First-principles data

r2SCAN+rVV10 gives CeCoIn5 (#123) a volume of 22.6 Å³/atom. Measurements on CeCoIn5 (P4/mmm) find a volume of 22.80 Å³/atom (diffraction).
r2SCANh gives rhombohedral Bi2Se3 a second-order elastic constant C33 of 22.4 GPa, a second-order elastic constant C44 of 7.6 GPa and a second-order elastic constant C66 of 28.2 GPa.